Calculated properties

- rhombohedral HfMnO3 (space group No. 161): r2SCAN meta-GGA magnetic moment 0.00 μB per atom
- tetragonal BiThLu (space group No. 129): r2SCAN+rVV10 (remark: the magnetic order is undecided) magnetic moment 0.11 μB per atom
- spinel cadmium selenochromite (space group No. 227): r2SCAN+rVV10 magnetic moment 0.86 μB per atom; vs experiment: saturation moment per atom = 0.8543 μB (magnetometry)
- tetragonal Al2SrSi2 (space group No. 129): r2SCAN meta-GGA magnetic moment 0.00 μB per atom
- orthorhombic ScCoCsTe3 (space group No. 63): r2SCAN meta-GGA magnetic moment 0.00 μB per atom
- tetragonal Pd4Ni4Mo (space group No. 139): DFT (PBE) magnetic moment 0.00 μB per atom
- trigonal FeCaLiF6 (space group No. 149): r2SCAN+U magnetic moment 0.56 μB per atom
- 3R beta-indium sesquiselenide: r2SCAN+rVV10 magnetic moment 0.00 μB per atom
- monoclinic TaThAlO6 (space group No. 8): r2SCAN meta-GGA magnetic moment 0.00 μB per atom
- orthorhombic AuLuPbS3 (space group No. 36): rev-vdW-DF2 magnetic moment 0.00 μB per atom
- W2CuAl2 (space group I4/mmm): r2SCAN meta-GGA magnetic moment 0.00 μB per atom
- NiAs-type rhodium monotelluride: DFT (PBE) magnetic moment 0.00 μB per atom
- LiBr (space group F-43m): r2SCANh magnetic moment 0.00 μB per atom
- orthorhombic Ag2Na2O3 (space group No. 51): r2SCAN meta-GGA magnetic moment 0.00 μB per atom
- orthorhombic AlMg2AgS4 (space group No. 31): r2SCAN+rVV10 magnetic moment 0.00 μB per atom
- orthorhombic AlSiP3 (space group No. 62): r2SCAN meta-GGA magnetic moment 0.00 μB per atom